Simulation summary

When cubic Li$_{6}$AsO$_{5}$Cl (space group F-43m) (ε$_{biax}$ = +0.75% in the (001) plane) is calculated with AM05, the calculated bandgap is 3.80 eV. When tetragonal CrWO$_{6}$ (space group P4/mmm) (same cell size and shape as WMoO$_{6}$) is calculated with DFT-PBE, the density of states within about 0.2 eV of the Fermi energy is 0.503 states/eV per atom, the maximum local spin moment is 0.001 μB and the spin polarization around the Fermi energy is 13.87 %. Experiment gives unstrained Al2O3 (R-3c) an electronic permittivity of 3.1 (single crystal, 300 K). When sapphire (aluminium oxide) (ε$_{biax}$ = -3.6% in the (0001) plane) is calculated with DFT-PBE, the lowest zone-center optical phonon frequency (negative if imaginary) is 306.0 cm⁻¹ and the one-third of the trace of the high-frequency dielectric tensor is 3.192. When ThCr2Si2-type Pd$_{2}$BaAs$_{2}$ (space group I4/mmm) (input structure in space group I4/mmm) is calculated with SevenNet-l3i5 (machine-learned potential), the volume is 21.9 Å^3/atom. Experiment gives unstrained MgO (NaCl type, Fm-3m) a static permittivity of 10 (at 1 MHz). When MgO (space group Fm-3m) (+2.4% biaxial strain in the (001) plane) is calculated with DFT-PBEsol, the ε(0) is 12.3. We ran DFT-PBE on orthorhombic Nb$_{2}$ZrHfO$_{8}$ (space group Pmm2) (ε$_{biax}$ = +2.25% in the (001) plane) and found that its volume is 11.5 Å^3/atom. When fluorite-type Ga$_{2}$Au is calculated with r2SCAN+D4, the density of states within about 0.2 eV of the Fermi energy is 0.287 states/eV per atom, the mean Fermi speed is 11.65 10⁵ m/s, the VRH shear modulus G is 8.01 GPa, the polycrystalline Young's modulus (Hill) is 23.33 GPa, the second-order elastic constant C$_{11}$ is 101.4 GPa and the second-order elastic constant C$_{12}$ is 82.67 GPa. We ran rigid-ion Morse (force field) on monoclinic ZnMgO$_{2}$ (space group Pm) (ε$_{biax}$ = -1% in the (001) plane) and found that its volume is 9.2 Å^3/atom. We ran DFT-PBE on GeSc2Se2Te2 (space group Imm2) (-2.4% uniaxial strain along [001]) and found that its a is 5.715 angstrom, its b-axis lattice constant is 5.803 angstrom, its cell parameter along the c axis is 11.08 angstrom, its mass density is 5.203 g/cm^3, its mean NN distance is 2.703 angstrom and its shortest bond length from Se to its first coordination sphere is 2.595 angstrom. We ran hybrid DFT (HSE06) on triclinic VNaOH$_{3}$ (space group P-1) (remark: not the ground state) and found that its maximum local spin moment is 0.752 μB. When tetragonal FeCuK$_{2}$H$_{6}$ (space group P4/mmm) is calculated with DFT (r2SCAN), the net magnetic moment μ is 0.25 Bohr magnetons per atom. As measured, TaSrNO2 (I4/mcm) has a band gap of 2.1 eV (tetragonal perovskite, powder, diffuse reflectance). We ran DFT-PBE on perovskite TaSrNO$_{2}$ (space group I4/mcm) and found that its calculated bandgap is 0.99 eV. When monoclinic Nb$_{2}$SrC$_{2}$ (space group P2/m) (ε$_{biax}$ = +2% in the (010) plane) is calculated with DFT-PBEsol, the volume is 17.4 Å^3/atom. We ran TPSS on Ti2NbGe6 (space group C222) (-3% biaxial strain in the (010) plane) and found that its density of states within about 0.2 eV of the Fermi energy is 0.329 states/eV per atom, its total energy per atom referenced to zero strain is 33.65 meV atom⁻¹ and its mean in-plane stress (negative in compression) is -11.83 GPa. We ran HSE06@PBE on tetragonal ZrCaO$_{2}$I$_{2}$ (space group P4mm) (at a pressure of 2 GPa) and found that its calculated bandgap is 2.15 eV. We ran MACE-MPA-0 (machine-learned potential) on TaWCrP3 (space group P3m1) and found that its volume is 14.0 Å^3/atom. When monoclinic Zn$_{2}$SeTe (space group Pm) is calculated with LAK (remark: doubtful: it includes the strain energy of another functional's geometry), the E$_{rel}$ (reference: Pm ordering, 56% unlike pairs) is 4.341 meV atom⁻¹. When rhombohedral SnSiO$_{3}$ (space group R32) is calculated with DFT-PBE, the mass density is 5.607 g/cm^3, the mean NN distance is 1.935 angstrom, the a is 5.444 angstrom, the cell parameter along the c axis is 13.49 angstrom and the Sn-site bond length averaged over the 6 nearest neighbours is 2.523 angstrom. We ran DFT (r2SCAN) on TiSiO4 (space group Cmmm) and found that its enthalpy of formation is -3.08 eV/atom. We ran DFT (r2SCAN) on orthorhombic Sn$_{3}$SiGe$_{2}$ (space group Imm2) (ε$_{biax}$ = -1% in the (001) plane) and found that its volume is 27.9 Å^3/atom. When rhombohedral Au$_{3}$AsS$_{3}$ (space group R3c) is calculated with PET-MAD-S 1.6 (machine-learned potential), the VRH shear modulus G is 9.93 GPa, the polycrystalline Young's modulus (Hill) is 26.72 GPa, the second-order elastic constant C$_{11}$ is 40.41 GPa, the second-order elastic constant C$_{12}$ is 18.10 GPa, the second-order elastic constant C$_{13}$ is 26.13 GPa and the second-order elastic constant C$_{33}$ is 38.53 GPa. When unstrained NiTiO3 (R-3) is measured, the saturation moment per atom is 0.446 μB (in a saturating field, 1.5 K, pulsed-field magnetisation). We ran DFT-PBE on LiNbO3-type nickel titanium oxide (under biaxial strain of +2% in the (0001) plane, other dimensions fixed) and found that its net magnetic moment μ is 0.00 Bohr magnetons per atom. When orthorhombic Cd$_{2}$Mg$_{2}$SeTe$_{3}$ (space group Amm2) is calculated with hybrid DFT (HSE06), the calculated min. direct gap is 1.942 eV. We ran r2SCAN+D3(BJ)-ATM on orthorhombic SnSi$_{3}$O$_{8}$ (space group Immm) and found that its reciprocal of the direction-averaged inverse hole effective mass is 1.343 m_0, its VRH shear modulus G is 163.4 GPa, its polycrystalline Young's modulus (Hill) is 409.7 GPa, its ν$_{VRH}$ is 0.254 and its longitudinal acoustic velocity (polycrystalline average) is 9.761 km s⁻¹. When unstrained Ag3AsS3 (C2/c) is measured, the volume is 21.53 Å³/atom (diffraction). When xanthoconite (silver orthothioarsenite) (under uniaxial strain of -2% in the [001] direction) is calculated with DFT (r2SCAN), the volume is 21.6 Å^3/atom. When monoclinic strontium aluminum tantalate (space group C2/m) (+3% [010] uniaxial strain, lateral dimensions fixed) is calculated with HSEsol, the calculated bandgap is 4.96 eV. When hexagonal ReMoS$_{2}$Te$_{2}$ (space group P-6m2) is calculated with PBE+D3(BJ), the volume is 20.6 Å^3/atom. When high quartz (silicon dioxide) (ε$_{biax}$ = +4.5% in the (0001) plane) is calculated with rigid-ion Morse (force field), the lowest zone-center optical phonon frequency (negative if imaginary) is 53.48 cm⁻¹. When tetragonal PdW (space group P4/mmm) is calculated with MS2, the calculated bandgap is 0.00 eV. We ran DFT-PBEsol on orthorhombic GeSi$_{2}$O$_{6}$ (space group C222) (ε$_{biax}$ = +3.6% in the (100) plane) and found that its volume is 15.1 Å^3/atom. When tetragonal AlFeLa$_{2}$O$_{6}$ (space group P4/mmm) (at a pressure of 10 GPa) is calculated with DFT-PBEsol, the volumetric change is -4.363 %. When monoclinic NiPtCo$_{2}$Si$_{4}$ (space group Pm) is calculated with WC (remark: doubtful: it includes the strain energy of another functional's geometry), the enthalpy of formation is -0.63 eV/atom.